Formula; Space group; Method; Average volume per atom [Å³ per atom]; experiment
Co7IrMnZr3; R3m, no. 160; r²SCAN; 13.9; -
Hg3SiS2F6; P-3m1; r2SCAN+rVV10; 17.0; -
AlFeIn2O6; R3, no. 146; r2SCAN+U; 10.8; -
Ag2Br2ClCu; Cmc2_1, no. 36; r2SCAN+rVV10; 22.6; -
CuLa3O6; Cmc2_1, no. 36; r²SCAN; 15.8; -
F3Sb; P4/nmm, no. 129; r2SCAN+rVV10; 22.4; F3Sb (Ama2): volume = 16.76 Å³/atom (diffraction)
Ni2TeO6; P42/mnm; r2SCAN+U; 10.1; -
BaSrMg2; Cm; r²SCAN; 39.0; -